AlAsO₄ (Cmmm)
functional: r²SCAN
average volume per atom: 8.9 A^3/atom
experiment: AlAsO4 (P3121): volume = 13.66 Å³/atom (diffraction)

BaGe (Cmcm)
functional: GGA-PBE
density ρ: 5.20 g cm⁻³
crystal binding energy relative to isolated atoms: 3.42 eV/atom
total density of states (TDOS) at EF: 0.31 per eV per atom

H/Br co-terminated diamond (111) (66.7% H, 33.3% Br, ε = −2%)
functional: VASP (HSE06)
depth of the valence band maximum below the vacuum level: 5.57 eV

InNSr₂ (Cmcm), (041) surface
functional: r2SCAN+rVV10
work function φ: 2.87 eV